Computed values

At the DFT (LDA) level, Fe₇Ru (space group No. 229) shows a total magnetic moment per atom of 2.00 μB/atom. According to PET-MAD-S 1.6 (machine-learned potential), Al₃B₅As₈ (space group No. 8) (biaxially strained by -2% in the (010) plane) has a mean atomic volume of 16.8 A^3/atom. At the WC level, MgBe2N2 (space group P-3m1) shows a calculated direct band gap of 5.031 eV. According to GFN1-xTB (tight binding), ZrTi₇N₄ (space group No. 8) (biaxially strained by +2% in the (001) plane) (remark: doubtful: this method may have relaxed the cell to another structure than the given one) has a mean atomic volume of 11.9 A^3/atom. According to MACE-MPA-0 (machine-learned potential), TaSi (space group No. 194) has a lowest zone-center optical phonon frequency (negative if imaginary) of 32.68 cm⁻¹. According to SevenNet-0 (machine-learned potential), Na2Hf3Cl8 (space group R-3m) has a mean atomic volume of 23.2 A^3/atom. According to rSCAN, MgPbZn3S5 (space group R3m) (remark: doubtful) has a directionally averaged hole effective mass (harmonic mean) of 0.574 m0. At the DFT (PBE) level, Co₃Ni₅B₄ (space group No. 38) (biaxially strained by -3% in the (001) plane, cell otherwise fixed) shows a total magnetic moment per atom of 0.15 μB/atom. At the hybrid DFT (HSE06) level, In₂GaAs₃ (space group No. 119) (biaxially strained by -1.6% in the (001) plane) shows a calculated energy gap of 0.39 eV. At the DFT (PBEsol) level, TiCrP (space group No. 189) (at 5 GPa) shows a DOS within ~0.2 eV of EF of 0.500 states/eV per atom. According to DFT (r2SCAN), ThPd₂Si₂ (space group No. 139) (biaxially strained by +0.8% in the (001) plane) has a mean atomic volume of 18.0 A^3/atom. According to DFT (PBEsol), ScCuOTe (space group No. 25) (biaxially strained by +3% in the (001) plane, cell otherwise fixed) (remark: without LO-TO splitting) has an ω_max(Γ) of 286 cm⁻¹. According to DFT (PBE), YNi₄P₂ (space group No. 136) has a mean atomic volume of 12.9 A^3/atom. According to DFT (PBE), α-GeTe (space group R3m) (at 1 GPa) has a lattice parameter a of 4.195 angstrom, a lattice parameter c of 10.68 angstrom, a crystallographic density Dx of 6.128 g/cm3, a mean nearest-neighbour (NN) spacing of 2.841 angstrom, a minimum first-shell distance around Ge of 2.841 angstrom and a longest Ge–X distance (X = first-shell neighbor) of 2.841 angstrom. Experiment gives GeTe (R3m) at ambient pressure a density of 6.14 g/cm³. Experiment gives GeTe (rhombohedral, R3m) at ambient pressure a = 4.17, c = 10.66 Å. At the rigid-ion Morse (force field) level, sillimanite (Al₂SiO₅) (uniaxial strain ∥ [001]: +1%) shows a mean atomic volume of 10.1 A^3/atom. Measurements on unstrained Al2SiO5 (Pnma) find a volume of 10.38 Å³/atom (298 K, diffraction). At the DFT (PBEsol) level, CsCl-type HfCo (at 12 GPa) (remark: not the ground state) shows a mean atomic volume of 14.1 A^3/atom. In experiments on HfCo (Pm-3m) at ambient pressure, the volume is 15.84 Å³/atom (diffraction).